| Compound | Space group | Theory | Remark | Result | observed |
|---|---|---|---|---|---|
| KMnHO | Cc | HSE06 | - | calculated E_gap 3.4 eV | - |
| ecandrewsite (ZnTiO3) | - | r2SCAN | - | mean atomic volume 10 Å^3/atom | - |
| Th2Pd2Sn | Cmmm | r2SCAN | - | net magnetization 0.0 μ_B/atom | - |
| LiNiO2 | C2/c | r2SCAN | - | mean atomic volume 8 Å^3/atom | - |
| Hg2AlBr4 | P-1 | r2SCAN+D4 | - | net magnetization 0.0 μ_B/atom | - |
| NaLi2N | Fm-3m | r2SCAN | - | net magnetization 0.0 μ_B/atom | - |
| YPd2 | Imma | PBE | - | net magnetization 0.0 μ_B/atom | - |
| CaLa2Se4 | I-42d | HSE06 | - | calculated E_gap 2.6 eV | - |
| CaFe2O4 | Cmcm | r2SCAN+U | - | magnetisation μ0M 0.00 T; energy change from FM to the most stable non-FM ordering -110 meV per magnetic atom | - |
| B2 FeRh | - | r2SCAN | - | net magnetization 2.2 μ_B/atom | saturation moment per atom 1.85 μB (CsCl-type, polycrystal, 52.0 at.% Rh; high-temperature ferromagnetic phase, extrapolated to 0 K, magnetization) |
| CdVBr6 | C2 | r2SCAN+rVV10 | - | mean atomic volume 29 Å^3/atom | - |
| Th3Pd5 | P-62m | r2SCAN | - | ΔEf -0.9 eV/atom | - |
| EuIn2 | P-6m2 | PBE | - | ΔEf -0.5 eV/atom | - |
| Li4PbO4 | P-43m | r2SCANh | - | net magnetization 0.0 μ_B/atom | - |
| EuRh2Be2 | I4/mmm | PBE | - | ΔEf -0.4 eV/atom | - |
| NiCoMnF6 | Cmmm | r2SCAN+U | - | mean atomic volume 12 Å^3/atom | - |
| GdTcB4 | Cmmm | r2SCAN | - | largest site-resolved magnetic moment 6.95 Bohr magnetons; magnetisation μ0M 0.00 T; magnitude of the spin polarisation P at the Fermi energy 0.0 %; energy change from FM to the most stable non-FM ordering -6 meV per magnetic atom | - |
| Na2Mn3O6 | C2/m | r2SCAN+U | the magnetic order is undecided | largest site-resolved magnetic moment 4.10 Bohr magnetons; magnetisation μ0M 0.00 T; energy change from FM to the most stable non-FM ordering -34 meV per magnetic atom | - |
| BiHgO2I | Pbcn | HSE06 | - | calculated min. direct gap 2.27 eV | - |
| GdPdAuIn | F-43m | r2SCAN | - | B0 103 GPa | - |
| Sc(CN2)Br | Pmma | r2SCAN | - | net magnetization 0.0 μ_B/atom | - |
| K3Zn2GaSb3 | P-62m | the learned potential PET-MAD, at its own relaxed structure and not DFT's | - | volume after relaxation with a machine learning potential 31.71 Å^3/atom; formation energy ΔEf with structures relaxed and evaluated by a machine-learned interatomic potential -0.466 eV/atom; ML-potential decomposition energy (negative if stable, all structures relaxed with the same potential) 56 meV per atom | - |
| alpha-ThSiO4 | - | r2SCAN+rVV10 | - | mean atomic volume 13 Å^3/atom | volume 13.39 Å³/atom (diffraction) |
| Ni2ZnAl | P4/mmm | r2SCAN | - | ΔEf -0.5 eV/atom | - |